RhCaSb2 (P4/nmm) was studied in PET-OMat-S (machine-learned potential), where its atomic volume equals 24.1 Å³/atom.
Within SevenNet-l3i5 (machine-learned potential), TaMoN (P4/nmm) is found to have an atomic volume of 12.6 Å³/atom. Experiment gives TaMoN (P4/nmm) a volume of 12.34 Å³/atom (diffraction).
Zn2CsBO3Cl2 (R32) was studied in r²SCAN, where its atomic volume equals 23.1 Å³/atom.
Within GGA-PBEsol, Sc2PBi (P6_3/mmc) is found to have an atomic volume of 21.7 Å³/atom.
BaRhIrSn2 (F222) was studied in GGA-PBEsol (remark: doubtful: it relaxed to a cell whose proportions differ from the given one's by over 8%), where its atomic volume equals 23.3 Å³/atom.
Hf3B2 (P4/mbm) was studied in PET-OMat-S (machine-learned potential), where its atomic volume equals 14.6 Å³/atom.
Ag3CuSi2Se6 (P1) was studied in r²SCAN, where its atomic volume equals 23.4 Å³/atom.
Sn2HgSeTe2 (C2) was studied in HSE, where its atomic volume equals 29.3 Å³/atom.
Within r²SCAN, TiHoGe (P4/nmm) (remark: doubtful) is found to have an atomic volume of 20.8 Å³/atom. Experiment gives it a volume of 20.30 Å³/atom (diffraction).
Within PET-MAD-S 1.6+D3(BJ) (machine-learned potential), Y6C3BrCl5 (Cm) is found to have an atomic volume of 22.2 Å³/atom.
Within optB88-vdW, Hg6SeSTe4 (Cm) is found to have an atomic volume of 33.8 Å³/atom.
NiPtPd2S8 (C2/m) was studied in r2SCAN+D3(BJ), where its atomic volume equals 18.9 Å³/atom.
Within rVV10, TaHf3Se8 (P2/m) is found to have an atomic volume of 24.9 Å³/atom.
scheelite-type MoBaO4 was studied in PET-OMAD-S (machine-learned potential), where its atomic volume equals 16.5 Å³/atom. When MoBaO4 (I41/a) is measured, the volume is 16.67 Å³/atom (298 K, diffraction).
Within PET-OMat-S (machine-learned potential), Ga2Al3InPAs5 (Cm) is found to have an atomic volume of 24.1 Å³/atom.
Within MACE-MPA-0 (machine-learned potential), Sn3As2S6 (P-3) is found to have an atomic volume of 26.5 Å³/atom.
ordered Zr3Mo1.5W0.5 (Amm2) was studied in r²SCAN, where its atomic volume equals 19.7 Å³/atom.
Within MACE-MPA-0 (machine-learned potential), BiSnSc4 (Imma) is found to have an atomic volume of 24.3 Å³/atom.
Li2Bi2ZrO4Se2 (I4/mmm) was studied in GGA-PBEsol, where its atomic volume equals 15.3 Å³/atom.
Within PET-MAD-S 1.6 (machine-learned potential), CsAuClF2 (C2/m) is found to have an atomic volume of 27.0 Å³/atom.
PtSn2NbTe7Se (Pm) was studied in SCAN+rVV10, where its atomic volume equals 28.8 Å³/atom.
Within MACE-MPA-0 (machine-learned potential), ReSr3O6 (I4/m) is found to have an atomic volume of 15.1 Å³/atom.
Within MACE-MPA-0 (machine-learned potential), ordered SrPbSi0.5Ge0.5 (Pmn2_1) is found to have an atomic volume of 29.3 Å³/atom.
Within GGA-PBEsol, Nb2YGe2 (Fmmm) (remark: doubtful: it relaxed to a cell whose proportions differ from the given one's by over 8%) is found to have an atomic volume of 19.0 Å³/atom.
CoCrGe (Cmcm) was studied in GGA-PBEsol, where its atomic volume equals 11.8 Å³/atom. Experimentally, CoCrGe (P63/mmc) has a volume of 12.43 Å³/atom (300 K, diffraction).
AlLiCs2H6 (Fm-3m) was studied in SevenNet-0+D3(BJ) (machine-learned potential), where its atomic volume equals 14.6 Å³/atom.
AuCrHfSi2 (I-4m2) was studied in GGA-PBEsol, where its atomic volume equals 15.6 Å³/atom.
InZnY2 (Fm-3m) was studied in GGA-PBEsol, where its atomic volume equals 23.8 Å³/atom.
Within SevenNet-0 (machine-learned potential), MnSr2TeO6 (I4/m) (remark: not the ground state) is found to have an atomic volume of 13.4 Å³/atom.
Within PET-OMat-S+D3(BJ) (machine-learned potential), CsYSe2 (R-3m) is found to have an atomic volume of 31.7 Å³/atom.
Within HSEsol, Ba3LaIn4 (P4/mmm) is found to have an atomic volume of 35.2 Å³/atom.
CuAg5 (Amm2) was studied in HISS, where its atomic volume equals 17.0 Å³/atom.